Simulation summary

r2SCAN+rVV10 run on CaLuPt (space group No. 63) finished: volume = 27 Å³/atom
RPBE run on W4TcP5(31-1) surface (space group No. 5) finished: adsorption energy of whole N2 in RPBE = -0.65 eV
VASP (PBE-TS) run on CI2(CH3)(CN) finished: lattice energy = 81.3 kJ/mol, molar volume = 98.6 cm³/mol
DFT-r2SCAN run on AlRh3V4O16 (space group No. 12), silicon substituting for vanadium finished: room-temperature width of the acceptor's emission band = 0.20 eV
DFT-PBEsol run on Ce4H(NH2)3N4 (space group No. 8) finished: net moment = 0.0 μB/atom
DFT-r2SCAN run on YbRhGe (space group No. 62) finished: volume = 18 Å³/atom
r2SCAN+rVV10 run on Mg2BeCl6(2-1-11) surface (space group No. 162) finished: surface energy = 0.2 J/m2
HSE06+D3 run on GaS (space group R3m) finished: calculated least direct gap = 2.71 eV, density = 4.06 g/cm³, energy above competing phases = -86 meV/atom; vs experiment: GaS (P63/mmc): smallest direct gap 2.8 eV (298 K, approximate one-photon absorption edge); GaS (hexagonal (lamellar), P63/mmc): density 3.86 g/cm³
DFT-r2SCAN run on CdGa2O4 (space group No. 62), neutral oxygen vacancy, O-rich conditions finished: defect formation energy = 4.6 eV
DFT-r2SCAN run on LaCo2As2 (space group No. 139), treated as non-magnetic finished: volume = 17 Å³/atom; vs experiment: LaCo2As2 (I4/mmm): volume 17.21 Å³/atom (298 K, diffraction)
Our DFT code (PBEsol) run on HfO2: polar orthorhombic HfO2 with 1 Sr and 2 H added, and 1 Hf and 1 O removed, in charge state +1, structure 58b10c finished: energy from the start = 0.53 eV
DFT-PBEsol run on Na3VO4 (space group No. 62), compare: structure finished: volume in PBEsol = 12.53 Å³ per atom, formation energy in PBEsol = -2.152 eV per atom; vs experiment: Na3VO4 (phase not stated): formation enthalpy -1757.9 kJ/mol (298 K)